DFT-PBEsol predicts that the (010) surface of Hg2ZnSTe2 (space group Imm2) (4.4 Å film) has an IP of 4.8 eV.
DFT-PBEsol gives the CdSe2O5(001) surface (space group C2/c) (film 7.8 angstroms in thickness) an IP of 6.6 eV.
DFT (LDA) gives the HgZnSe2(11-20) surface (space group P3m1) (film 4.2 angstroms in thickness) an IP of 6.1 eV.
HSE06@PBE gives the InGa3N4(010) surface (space group Cm) (film 6.5 angstroms in thickness) an IP of 6.4 eV.
MS2 gives the zircon-type YAsO4(110) surface (space group I4_1/amd) (film 5.0 angstroms in thickness) an IP of 7.7 eV.
DFT-r2SCAN gives the Ga4AlP5(100) surface (space group I-4m2) (film 5.8 angstroms in thickness) an IP of 5.7 eV.
revPBE predicts that the InSb(110) surface (film 9.4 angstroms in thickness) has an IP of 4.5 eV. In experiments on it, the ionisation energy is 4.77 eV (single crystal, (110) face, 300 K, p-type, 5e14 cm-3, photoelectric emission).
PBE+D3 predicts that a nanosheet of BiSbSeTe2 (space group R3m) (3 layers thick) (remark: doubtful) has an IP of 4.9 eV.
r2SCAN+rVV10 predicts that the α-Sn(110) surface (space group Fd-3m) (9.4 Å thick hydrogen-passivated film) has an IP of 4.7 eV.
r2SCAN+rVV10 gives a nanosheet of 4H-SnS2 (4 layers thick) an IP of 6.9 eV. Experiment gives SnS2 (P-3m1) an ionisation energy of 6.54 eV.
PBE0@PBE predicts that the (100) facet of anhydrite (CaSO4) (film 3.5 angstroms in thickness) has an IP of 8.8 eV.
rev-vdW-DF2 predicts that a nanosheet of InGaSe2 (space group P3m1) (3 layers thick) (remark: doubtful) has an IP of 5.8 eV.
HSE06@PBE gives a nanosheet of Sn2GeSe6 (space group C2/m) (2 layers thick) an IP of 6.2 eV.
DFT-PBEsol gives the KAgBr2(10-10) surface (space group P-3m1) (film 7.3 angstroms in thickness) an IP of 5.3 eV.
DFT-r2SCAN predicts that a sheet of SnPt2S2Se4 has an IP of 6.3 eV.
vdW-DF-cx gives the Sc4AlGaN6(010) surface (space group C2/m) (film 13.8 angstroms in thickness) an IP of 3.1 eV.
DFT-PBE predicts that the TiGeO4(010) surface (space group Cmmm) (film 6.5 angstroms in thickness) has an IP of 7.8 eV.
DFT-PBEsol predicts that the ZnTe(110) surface (film 17.5 angstroms in thickness) has an IP of 5.2 eV. Experiment gives the (110) surface of ZnTe (F-43m) an ionisation energy of 5.75 eV ((110) face).
DFT-PBE predicts that the Mg2SnZn3S3Se3(10-10) surface (space group P31m) (film 12.1 angstroms in thickness) has an IP of 5.0 eV.
DFT-HSE06 predicts that the MgZnSe2(11-20) surface (space group P3m1) (film 4.1 angstroms in thickness) has an IP of 6.9 eV.
DFT-HSE06 gives a nanosheet of r-BN (space group R3m) (4 layers thick) (remark: doubtful) an IP of 6.3 eV.
HSE06@PBE gives a nanosheet of WMoTe4 (space group C2/m) (2 layers thick) an IP of 4.8 eV.
DFT (LDA) predicts that the 2H-Ge(10-11) surface (7.8 Å thick hydrogen-passivated film) has an IP of 4.3 eV.
DFT-PBE gives the perovskite LaLuO3(100) surface (film 12.0 angstroms in thickness) an IP of 5.3 eV.
DFT-PBEsol predicts that the (110) surface of SiO2 (space group C2221) (13.1 Å film) has an IP of 7.0 eV. Measurements on SiO2 (amorphous) find an ionisation energy of 9.4 eV.
RPBE predicts that the Ga2O3(11-20) surface (space group R-3) (film 5.1 angstroms in thickness) has an IP of 7.0 eV.
DFT-PBEsol gives the ZrTiO4(010) surface (space group P2_1/m) (film 5.8 angstroms in thickness) an IP of 7.5 eV.
HSE06@PBE predicts that a nanosheet of InTe has an IP of 5.8 eV.
PBEsol+D3(BJ) predicts that the B1 CsCl(110) surface (film 4.9 angstroms in thickness) has an IP of 5.6 eV. Measurements on CsCl (Pm-3m) find an ionisation energy of 7.71 eV (photoelectric threshold).
PBE+D3(BJ) gives a sheet of SnPtS2Se2 (space group Pm) (3 layers) (remark: doubtful) an IP of 5.9 eV.
DFT-PBE predicts that the In3Al2P5(11-20) surface (space group R3m) (film 4.0 angstroms in thickness) has an IP of 5.5 eV.
DFT-PBE predicts that the rutile TiO2(001) surface (space group P4_2/mnm) (film 4.4 angstroms in thickness) has an IP of 5.4 eV. In experiments on it, the ionisation energy is 7.36 eV (single crystal, (001) face, photoelectron spectroscopy).